DFT results

formula	symmetry	system	lab value	theory	remark	result
hexagonal AlC6Ta8Zr	P-6m2	(0001) plane strained biaxially by +1.6%, remaining dimensions unchanged	-	SevenNet-l3i5 (machine-learned potential)	-	strain energy E_s 9.787 meV per atom; mean in-plane stress σ_∥ (positive = tensile) 7.046 GPa
monoclinic Hg6S2SeTe3	Cm	-	-	DFT (LDA)	-	smallest first-neighbour distance of selenium 2.631 Å; d_max from Se to its first coordination shell 2.699 Å
Cd3AsP	Cmme	-	-	PET-MAD-S 1.6 (machine-learned potential)	-	B_0 57 GPa
orthorhombic Cu7MnSb4	Amm2	-	-	DFT-PBE	-	magnetization M 0.27 Bohr magnetons per atom
cubic AlInO3	Pm-3m	-	-	DFT-r2SCAN	-	heat of formation -2.08 eV/atom
monoclinic GeO4Zr	P2_1/c	-	-	DFT-PBE	-	m_h* (harmonic average over directions) 1.941 m₀; ΔE relative to P-4m2 -151.3 meV per atom
tetragonal GePtSeTe	P4/mmm	-	-	SCAN	-	DOS near E_F (about ±0.2 eV) 0.358 states/eV per atom; average Fermi velocity 10.64 10⁵ m/s
monoclinic Ge4Si2Ta3	C2	+1.5% [010]/[001] shear strain	-	DFT-PBEsol	-	calculated band gap E_g 0.00 eV
monoclinic O4ScTa	P2_1	-	-	DFT-PBE	-	calculated direct gap E_g,dir 3.205 eV
K2Na2OCl2	I4/mmm	-	-	DFT-r2SCAN	doubtful	m_h* (harmonic average over directions) 1.597 m₀
tetragonal HfN2Ti	P4/mmm	-	-	RPBE	-	heat of formation -1.75 eV/atom
tetragonal Ba2BiO6Ta	P4/mmm	-	-	DFT (LDA)	-	atomic volume 15.3 Å3/atom
A15 SnV3	-	-	-	DFT-r2SCAN	-	DOS near E_F (about ±0.2 eV) 1.426 states/eV per atom
monoclinic AgO4PRb2	P2_1/m	at a pressure of 9 GPa	-	PBE0@PBE	-	calculated direct gap E_g,dir 5.292 eV
monoclinic CoNiPt2Si4	Pm	-	-	MACE-MPA-0 (machine-learned potential)	-	isotropic shear modulus μ (Hill approximation) 80.77 GPa; Young's modulus (Voigt–Reuss–Hill average) 211.4 GPa; polycrystalline Poisson's ratio ν (Hill average) 0.309; polycrystalline P-wave velocity 5.545 km/s; polycrystalline shear wave velocity 2.916 km/s; θ_D^el 407.2 K
InN	-	-	volume 15.39 Å³/atom (diffraction)	PBE+D3(BJ)	-	atomic volume 16.0 Å3/atom
Co3PtSi8	Cmmm	-	-	DFT-PBEsol	-	heat of formation -0.57 eV/atom
orthorhombic Mo2NbTi	Imm2	uniaxial strain ∥ [100]: +1.6%, transverse dimensions constant	-	SCAN	-	DOS near E_F (about ±0.2 eV) 0.834 states/eV per atom; average Fermi velocity 4.228 10⁵ m/s
monoclinic BaGa4SrTe8	C2	-	-	DFT (LDA)	doubtful: it includes the strain energy of another functional's geometry	heat of formation -0.73 eV/atom
CGeSi4	Imm2	-	-	PET-MAD-S 1.6 (machine-learned potential)	without LO-TO splitting	top zone-centre optical mode 615 1/cm
orthorhombic O6Si2Ti	C222	-	-	DFT-PBE	doubtful: it includes the strain energy of another functional's geometry	heat of formation -2.88 eV/atom
ilmenite-type LiNbO3	-	-1.2% equibiaxial strain in (0001)	unstrained LiNbO3 (R-3): volume 11.26 Å³/atom (diffraction)	PET-OMat-S (machine-learned potential)	-	atomic volume 11.4 Å3/atom
monoclinic Co2O3Zn	C2/m	ferromagnetic (010) planes stacked antiferromagnetically	-	DFT-PBE	-	crystal density 6.504 g/cc; nearest-neighbor distance averaged over all atoms 2.083 Å
alpha-Al2O3	R-3c	at 5 GPa	Al2O3 (sapphire, R-3c) at ambient pressure: band gap 9.0 eV (300 K)	HSE06@PBE	-	calculated band gap E_g 8.24 eV